Calculated properties

Calculations on monoclinic ZnWO4 (-2% biaxial strain in the (010) plane) with HSE06 yield a theoretical band gap Eg of 4.38 eV. Calculations on Ag2 Ta6 Ti1 V3 (I4mm, tetragonal) with MACE-MPA-0 (machine-learned potential) (remark: doubtful: it relaxed to a cell whose proportions differ from the given one's by over 8%) yield an incompressibility of 139 GPa. Calculations on Au1 Pd3 Sc4 (Pm, monoclinic) with AM05 yield a theoretical band gap Eg of 0.00 eV. With GGA-PBEsol, we obtain for Ag2 Co1 O2 Se2 Sr2 (I4/mmm, tetragonal) a second-order elastic constant C13 of 60.22 GPa, a second-order elastic constant C33 of 76.93 GPa, a second-order elastic constant C44 of 37.12 GPa, a maximum site-projected spin moment of 1.979 Bohr magnetons, a Poisson's ratio (Voigt–Reuss–Hill average) of 0.312 and a longitudinal wave velocity of the polycrystalline aggregate of 4.222 km s⁻¹. As measured, it has an ordered moment of 3.7 μB (for Co, 5 K, powder neutron diffraction).